We ran DFT-r2SCAN on CaZrF6 in Cmme and found that its energy above hull is 18 meV/atom, its cohesive energy is 5.76 eV/atom and its density is 3.98 g/cm³.
When Sr2Cu2ZnO2Se2 in I4/mmm is calculated with DFT-r2SCAN, the energy above hull is 20 meV/atom, the cohesive energy is 4.23 eV/atom and the density is 6.12 g/cm³.
When Sc3B5O12 in Pmna is calculated with DFT-r2SCAN, the energy above hull is 0.0 meV/atom, the cohesive energy is 6.96 eV/atom and the density is 3.76 g/cm³.
We ran DFT-r2SCAN on Ba(SCN)2 in C2/c and found that its energy above hull is 135 meV/atom, its cohesive energy is 5.27 eV/atom and its density is 2.75 g/cm³.
Measurements on Ba3AlAs3 (Cmce) find a density of 4.87 g/cm³ (orthorhombic, 200 K, from X-ray cell). We ran r2SCAN+rVV10 on Ba3AlAs3 in Cmce and found that its energy above hull is 0.0 meV/atom, its cohesive energy is 4.09 eV/atom and its density is 4.86 g/cm³.
In the lab, Cs2NaInF6 (Fm-3m) shows a density of 4.87 g/cm³ (K2NaCrF6 type, X-ray density). When double perovskite Cs2NaInF6 is calculated with DFT-r2SCAN, the energy above hull is 0.0 meV/atom, the cohesive energy is 4.03 eV/atom and the density is 4.90 g/cm³.
When LaCuW2O8 in P-1 is calculated with DFT-r2SCAN, the energy above hull is 13 meV/atom, the cohesive energy is 6.34 eV/atom, the density is 7.10 g/cm³ and the formation energy with spin-orbit coupling is -2.459 eV/atom.
We ran DFT-r2SCAN on Ba3Sc(CO3)F7 in Cmcm and found that its energy above hull is 0.0 meV/atom, its cohesive energy is 5.82 eV/atom and its density is 4.68 g/cm³.
When Mg3Nb2O8 in Cmce is calculated with DFT-r2SCAN, the energy above hull is 46 meV/atom, the cohesive energy is 6.09 eV/atom and the density is 4.12 g/cm³.
When Rb2LiFeF6 in Fm-3m is calculated with r2SCAN+U, the energy above hull is 0.0 meV/atom and the density is 4.19 g/cm³.
As measured, Ag2SiS3 (monoclinic, P21/c) has a density of 4.3988 g/cm³ (calculated from X-ray cell). We ran DFT-r2SCAN on Ag2SiS3 in Cmc21 and found that its energy above hull is 12 meV/atom, its cohesive energy is 3.67 eV/atom and its density is 4.42 g/cm³.
As measured, Eu2Sn2O7 (Fd-3m) has a formation enthalpy of -2889 kJ/mol (drop solution calorimetry with the oxides' enthalpies). We ran DFT-r2SCAN on pyrochlore Eu2Sn2O7 and found that its energy above hull is 0.0 meV/atom, its cohesive energy is 5.35 eV/atom, its density is 7.48 g/cm³ and its formation energy with spin-orbit coupling is -2.560 eV/atom.